Simulation summary

When Ga2Ni4DyLa (P-6m2) is calculated with r²SCAN, the magnetization M is 0.61 μB/atom.
We ran BLYP on Sc4Ag2TlAl (R-3m) and found that its theoretical bandgap is 0.00 eV.
We ran HSE06+D3 on SbNO2F6 (Cmmm) (2 GPa) and found that its photon energy at which the absorption coefficient reaches 10 μm⁻¹ is 6.834 eV, its R(589 nm) is 3.694 %, its 589 nm refractive index is 1.476, its imaginary part of the refractive index at 589 nm is 0.000, its 193 nm refractive index is 1.675 and its imaginary part of the refractive index at 193 nm is 0.056.
We ran OFR2 on Fe2Si (diiron silicide) (P-3m1) (uniaxial ε_[0001] = +1.6%, ε⊥ = 0) and found that its magnetization M is 0.67 μB/atom.
We ran r²SCAN+rVV10 on SnMgLi2S4 (Pc) and found that its me* is 0.47 m0.
We ran MN12-L on Ba3WO6 (tribarium tungstate) (Fm-3m) (5 GPa) and found that its theoretical minimum vertical band gap is 3.330 eV.
We ran GGA-PBEsol on Zr3Co4Ge2Si2 (Immm) and found that its near-Fermi-level density of states (DOS, window half-width ≈ 0.4 eV) is 0.691 states/eV per atom, its arithmetic mean of the Voigt and Reuss shear moduli is 107.4 GPa, its E_VRH is 270.4 GPa, its Poisson's ratio νH in the Hill approximation is 0.259, its isotropic aggregate VP is 6.582 km/s and its vt (polycrystal) is 3.753 km/s.
We ran SevenNet-0 (machine-learned potential) on Ga3Ca4Ge (Pmm2) (remark: without LO-TO splitting) and found that its highest phonon wavenumber at q = 0 (without LO–TO splitting) is 169 1/cm.
We ran GGA-PBEsol on Ta4Rh (I4/m) and found that its near-Fermi-level density of states (DOS, window half-width ≈ 0.2 eV) is 0.680 states/eV per atom.
When ZnHgCd4S6 (P3m1) is calculated with GGA-PBEsol, the formation energy per atom is -0.58 eV per atom.
We ran HSE on TaRuO4 (P2/c) (remark: doubtful) and found that its theoretical bandgap is 1.51 eV.
When Fe2PbCl6 (P-31m) (cell parameters taken from PbMn2Cl6) is calculated with r²SCAN, the near-Fermi-level density of states (DOS, window half-width ≈ 0.2 eV) is 1.087 states/eV per atom, the electron spin polarization in an energy window around EF is -100 % and the max. atomic spin moment ms is 3.620 Bohr magnetons.
We ran BEEF-vdW on SnPb5S5Te (P3m1) and found that its cell volume per atom is 30.3 Å^3/atom.
We ran PET-OMat-S (machine-learned potential) on CoRu (Pmma) and found that its formation energy per atom is 0.10 eV per atom.
We ran rev-vdW-DF2 on LuHI2 (P6_3/mmc) and found that its cell volume per atom is 25.2 Å^3/atom.
We ran rMS-RPBEl on NiCoFe8 (P3m1) and found that its magnetization M is 2.39 μB/atom.
When Al3PtRh2Hf3 (P-62m) is calculated with r²SCAN, the cell volume per atom is 17.0 Å^3/atom.
When Ag2PdPtFe6 (P4mm) (cell parameters taken from Fe6PtPdNi2) is calculated with HSE, the near-Fermi-level density of states (DOS, window half-width ≈ 0.2 eV) is 0.361 states/eV per atom and the max. atomic spin moment ms is 3.370 Bohr magnetons.
We ran sX-LDA on ZnGeP2 (ZGP) (Pmm2) (remark: doubtful: it includes the strain energy of another functional's geometry) and found that its total energy with respect to the I-42d-ordered phase is 39.48 meV atom⁻¹.
When Hf3SbN (Pm-3m) is calculated with r²SCAN, the cell volume per atom is 17.6 Å^3/atom.
As measured, Ag2CO3 (P21/m) has a = 4.852, b = 9.549, c = 3.254 Å (295 K, synchrotron X-ray powder diffraction, on the paper's own axes) and a density of 6.077 g/cm³ (monoclinic, 293 K). When Ag2CO3 (P21/m) is calculated with HSE, the unit cell dimension a is 3.407 angstrom, the lattice constant b is 9.687 angstrom, the lattice constant c is 4.970 angstrom, the mass density is 5.627 g/cm³, the mean distance to the closest neighbouring atom is 1.590 angstrom and the lattice angle β of the conventional cell is 97.19 degrees.
We ran HSE on CoZrSi (Pnma) (biaxially strained by +1.5% in the (100) plane) and found that its theoretical bandgap is 0.00 eV.
When AuAg7Ca2P4 (Pm) (biaxially strained by +2.4% in the (001) plane) is calculated with SevenNet-l3i5 (machine-learned potential), the cell volume per atom is 19.6 Å^3/atom.
We ran mBEEF on L21 Co2FeGe (biaxially strained by +1% in the (001) plane) and found that its near-Fermi-level density of states (DOS, window half-width ≈ 0.2 eV) is 0.168 states/eV per atom, its average vF is 9.065 10⁵ m/s, its electron spin polarization in an energy window around EF is 81.34 %, its max. atomic spin moment ms is 3.085 Bohr magnetons, its total energy per atom referenced to zero strain is 1.553 meV atom⁻¹ and its ⟨σ∥⟩ (tension positive) is 2.502 GPa.
When PdCo9Fe2 (P3m1) is calculated with LDA, the theoretical bandgap is 0.00 eV.
When InSbS3 (Cmc2_1) is calculated with HSE06+D3, the theoretical bandgap is 1.34 eV.
We ran v2-sregTM on CoRu2Sb (Fm-3m) (+2% biaxial strain in the (111) plane) and found that its magnetization M is 0.52 μB/atom.
We ran LDA on C7H8Cl2O4 (C2) (4 GPa) (remark: doubtful) and found that its hole effective mass mh* harmonically averaged over directions is 8.751 m0.
When Y2MnNi4As3 (P-4m2) is calculated with HSE, the theoretical bandgap is 0.00 eV.
When ordered Ga0.625Al0.375As (R3m) is calculated with r²SCAN, the me* is 0.08 m0.
We ran PET-MAD-S 1.6 (machine-learned potential) on ordered Cd0.5Zn0.5Se0.75Te0.25 (C2) and found that its arithmetic mean of the Voigt and Reuss shear moduli is 20.55 GPa, its E_VRH is 54.25 GPa, its Poisson's ratio νH in the Hill approximation is 0.320, its isotropic aggregate VP is 3.746 km/s, its vt (polycrystal) is 1.927 km/s and its Debye temperature from elastic wave velocities is 214.2 K.
When Al4Cr (I4/m) (FM) is calculated with GGA-PBEsol, the near-Fermi-level density of states (DOS, window half-width ≈ 0.4 eV) is 0.518 states/eV per atom, the electron spin polarization in an energy window around EF is -8.50 %, the arithmetic mean of the Voigt and Reuss shear moduli is 28.57 GPa, the E_VRH is 79.36 GPa, the elastic stiffness constant C11 is 152.6 GPa and the elastic stiffness constant C12 is 108.5 GPa.